Simulation summary

- HfSiO4 [Ima2, no. 46], +0.5% uniaxial strain along [100]: DFT-PBE (remark: doubtful) hole mass (harmonic mean over directions) 2.268 m_e
- TaWMoRu [F-43m], +1% biaxial strain in the (001) plane: DFT-PBEsol volume 15.6 Å³ per atom
- TaRe3S6Te2 [P-6m2, no. 187]: DFT (LDA) density of states within about 0.4 eV of the Fermi level 0.665 states/eV per atom, largest spin moment on one atom 0.000 μB
- PtNiGe [P6_3/mmc, no. 194]: DFT-PBE formation energy -0.21 eV per atom
- TaVMoSi6 [P2]: PBEsol+SOC density of states within about 0.2 eV of the Fermi level 0.406 states/eV per atom
- GeHfO4 [F-43m, no. 216]: PBE0 theoretical band gap 6.88 eV
- Sb [P6_3/mmc, no. 194]: DFT-r2SCAN theoretical band gap 0.00 eV; vs lab value: Sb (amorphous): band gap = 0.1 eV
- Zr2CS2 [I4/mmm, no. 139], on the lattice of Ti2CS2: PBE+D3(BJ) (remark: doubtful) density of states within about 0.2 eV of the Fermi level 0.100 states/eV per atom
- CaCo2Zn9 [P6/mmm], -3.6% biaxial strain in the (0001) plane: DFT (LDA) (remark: doubtful: the average over energy may be far from the value at the Fermi level itself, and can even change the other way) density of states within about 0.4 eV of the Fermi level 0.539 states/eV per atom
- ZrMo2N3 [P6_322, no. 182], -1.2% biaxial strain in the (11-20) plane: DFT-PBE density of states within about 0.4 eV of the Fermi level 0.402 states/eV per atom
- VO2 [I4/mmm, no. 139], +1% biaxial strain in the (100) plane: DFT-r2SCAN density of states within about 0.4 eV of the Fermi level 0.314 states/eV per atom, spin polarisation near the Fermi level 97.73 %, largest spin moment on one atom 1.050 μB, energy relative to the unstrained cell 0.505 meV/atom, mean in-plane stress, positive in tension 0.294 GPa
- Ag4CuAl5 [P-6m2, no. 187], -2.25% uniaxial strain along [0001]: EAM (force field) (remark: doubtful: it relaxed to a cell whose proportions differ from the given one's by over 8%) energy relative to the unstrained cell 3.128 meV/atom, uniaxial stress, positive in tension -2.756 GPa
- MnWO4 [P2/c, no. 13], spins alternating (001) planes: DFT-PBEsol magnetic moment 0.00 μB per atom
- GeSiO4 [C2, no. 5]: PBE+D3 theoretical band gap 4.37 eV
- TaNbCr4 [F-43m, no. 216], +1% biaxial strain in the (001) plane: DFT-PBEsol volume 13.5 Å³ per atom
- body-centered cubic K: DFT-PBE density of states within about 0.2 eV of the Fermi level 0.761 states/eV per atom, mean Fermi velocity 8.107 10⁵ m/s, shear modulus (Hill average) 1.16 GPa, Young's modulus (Hill average) 3.16 GPa, elastic constant C11 4.09 GPa, elastic constant C12 3.47 GPa; vs lab value: shear modulus = 0.9 GPa (Voigt-Reuss-Hill average of measured elastic constants), Young's modulus = 3.6 GPa (bcc), C11 = 3.7 GPa (bcc, single crystal, 298 K), C12 = 3.14 GPa (A2, single crystal, 298 K, adiabatic)
- Hf2TiNb2N5 [Immm], +1.5% biaxial strain in the (010) plane: DFT-PBEsol volume 10.9 Å³ per atom
- Ba2ZrTiO6 [P4/mmm, no. 123]: GW (G0W0@PBEsol) theoretical band gap 3.71 eV; vs lab value: Ba2ZrTiO6 (alloy, Pm-3m): band gap = 3.3 eV (diffuse reflectance)
- Ga3AlN4 [Cm, no. 8], +3% uniaxial strain along [001]: DFT-PBEsol lattice constant a 11.68 Å, lattice constant b 3.137 Å, lattice constant c 5.641 Å, density 5.362 g/cm³, mean distance to the nearest neighbour 1.930 Å, shortest distance from Ga to its first shell of neighbours 1.944 Å
- YGa2N3 [P-3m1, no. 164], on the lattice of YSc2N3: DFT (LDA) lowest optical phonon at the zone centre (negative if imaginary) -245.9 cm⁻¹
- CoCu3 [P-6m2]: DFT-PBE volume 11.6 Å³ per atom
- ZrGeSi2N4O2 [P1, no. 1]: LAK (remark: doubtful) electron effective mass 1.08 electron masses
- Al4Sb3As [P-43m, no. 215]: DFT-PBE volume 28.4 Å³ per atom
- HfTi3AlN3 [P-3m1], -0.5% uniaxial strain along [0001]: DFT (LDA) volume 11.4 Å³ per atom